First-principles data

hybrid DFT (HSE06) run on Sr3SbBr3 in Pm-3m finished: volume = 38.2 Å³/atom
DFT (PBEsol) run on Zn3Si2GeP6 in C2 finished: volume = 19.0 Å³/atom
MS2 run on rhombohedral BeS₂Zn in R3m, +1.6% biaxial strain in the (0001) plane finished: volume = 17.2 Å³/atom
vdW-DF3-opt1 run on TiRh7 in Fm-3m, +3% biaxial strain in the (001) plane finished: volume = 14.2 Å³/atom
rigid-ion Morse (force field) run on orthorhombic GeO₄Zr in Cmmm, at 2 GPa finished: volume = 11.0 Å³/atom [experimental value: GeO4Zr (I41/a) at ambient pressure: volume = 10.41 Å³/atom (diffraction)]
hybrid DFT (HSE06) run on triclinic ordered Zn₀.₅Cd₀.₅N₆ in P1 finished: volume = 16.2 Å³/atom
DFT (PBEsol) run on orthorhombic PbSe₂Te₂Zn₃ in Amm2 finished: volume = 27.4 Å³/atom
r2SCAN+D3(BJ) run on monoclinic Pt₃S₄SeTe in Cm finished: volume = 20.7 Å³/atom
HISS run on cubic AlCuHfRh in F-43m finished: volume = 15.1 Å³/atom
DFT (PBEsol) run on tetragonal GeSi₂ in I4₁/amd finished: volume = 20.8 Å³/atom
hybrid DFT (HSE06) run on trigonal Co₂NiSn₂ in P3m1 finished: volume = 15.0 Å³/atom
DFT (r2SCAN) run on tetragonal Co₂Ge₂Lu in I4/mmm, -1.5% uniaxial strain along [001] finished: volume = 14.9 Å³/atom
DFT (LDA) run on cubic Hf₃MgN in Pm-3m finished: volume = 16.9 Å³/atom
OFR2 run on cubic Al₄SrY in F-43m finished: volume = 21.2 Å³/atom
DFT (PBEsol) run on cubic BN in Fm-3m finished: volume = 5.3 Å³/atom [experimental value: BN (F-43m): volume = 5.91 Å³/atom (diffraction)]
PET-MAD-S 1.6 (machine-learned potential) run on orthorhombic ordered Rh₃As₀.₅P₁.₅ in Fmm2 finished: volume = 14.3 Å³/atom
WC run on rhombohedral BaK₂O₈W₂ in R-3m finished: volume = 16.9 Å³/atom
DFT (r2SCAN) run on Y2AgAuTe in Amm2 finished: volume = 26.6 Å³/atom
DFT (r2SCAN) run on tetragonal Ag₃PdSc₄ in P4/mmm finished: volume = 19.4 Å³/atom
r2SCAN+D3(BJ) run on trigonal Hf₃PtSe₈ in P-3m1, -1.6% biaxial strain in the (0001) plane finished: volume = 23.8 Å³/atom
BEEF-vdW run on Ag2ZnGeTe4 in I-4 finished: volume = 32.4 Å³/atom
DFT (PBEsol) run on hexagonal AlB₈Cd₃ in P6/mmm finished: volume = 10.3 Å³/atom
hybrid DFT (HSE06) run on FeIr3 in R-3m finished: volume = 13.8 Å³/atom
DFT (PBEsol) run on rhombohedral ordered Cd₀.₇₅Zn₀.₂₅S₀.₅Te₀.₅ in R3m finished: volume = 27.6 Å³/atom
PET-MAD-S 1.6 (machine-learned potential) run on CsAuBr6 in R-3 finished: volume = 33.5 Å³/atom
OFR2 run on Mg5S2Te3 in I-4m2 finished: volume = 28.1 Å³/atom
hybrid DFT (HSE06) run on cubic MnO₆Pb₂Te in Fm-3m (remark: not the ground state) finished: volume = 13.3 Å³/atom
HISS run on orthorhombic Bi₂CdSr₂ in Cmc2₁ finished: volume = 35.7 Å³/atom
DFT (PBEsol) run on tetragonal In₂LuSc in P4/mmm finished: volume = 22.7 Å³/atom
rVV10 run on monoclinic O₃PdTe in P2₁/m, -0.5% biaxial strain in the (001) plane finished: volume = 15.6 Å³/atom
DFT (PBEsol) run on tetragonal Al₂InP₃ in I-4m2 finished: volume = 21.9 Å³/atom
hybrid DFT (HSE06) run on rhombohedral LaO₂Y in R-3m, at 4.5 GPa finished: volume = 20.0 Å³/atom